When unstrained TiAu (orthorhombic Pmma) is measured, the ordered moment is 0.15 μB (for Ti, neutron diffraction).
Q: What does MS-PBEl give for B19 TiAu (+0.5% biaxial strain parallel to (001))?
A: The density of states within about 0.2 eV of the Fermi energy is 0.788 states/eV per atom, the mean carrier speed at the Fermi energy is 3.452 10⁵ m/s, the spin polarisation of the electronic states near the Fermi level is 16.06 %, the largest single-site spin moment (m_max) is 0.835 μ_B, the E_strained − E_unstrained is 0.453 meV atom⁻¹ and the avg. in-plane stress (+ = tension) is 1.047 GPa.

Q: What does DFT (PBEsol) give for SrMn₂Bi₂ intermetallic [P3̄m1] (lattice parameters set to CaMn₂Bi₂ values)?
A: The density of states within about 0.2 eV of the Fermi energy is 1.305 states/eV per atom, the spin polarisation of the electronic states near the Fermi level is -53.28 % and the largest single-site spin moment (m_max) is 3.745 μ_B.

Task: estimate the hybrid DFT (HSE06) result for magnesium platinum silicide (Mg₂PtSi) [P6₃/mmc] (lattice parameters set to Mg₂PtAl values).
Answer: density of states within about 0.2 eV of the Fermi energy 0.173 states/eV per atom

Task: estimate the r²SCAN+SOC result for TiPdCu intermetallic [I4mm] (lattice parameters set to HfPdCu values).
Answer: density of states within about 0.2 eV of the Fermi energy 0.551 states/eV per atom and mean carrier speed at the Fermi energy 3.252 10⁵ m/s

Task: estimate the DFT (PBEsol) result for Mo2NiGa [F-43m].
Answer: density of states within about 0.2 eV of the Fermi energy 0.976 states/eV per atom and mean carrier speed at the Fermi energy 2.672 10⁵ m/s

Task: estimate the DFT (PBEsol) result for Cu₄AgIn intermetallic [C2/m] (lattice parameters set to Au₄AgIn values).
Answer: density of states within about 0.2 eV of the Fermi energy 0.354 states/eV per atom

Task: estimate the DFT (r2SCAN) result for CaCuF6 [R-3] (+1.6% biaxial strain in the (0001) plane, other dimensions held) (remark: doubtful: the average over energy may be far from the value at the Fermi level itself, and can even change the other way).
Answer: density of states within about 0.2 eV of the Fermi energy 0.660 states/eV per atom

Task: estimate the vdW-DF-cx result for Ca₂CdNi₂ intermetallic [Immm].
Answer: density of states within about 0.2 eV of the Fermi energy 0.528 states/eV per atom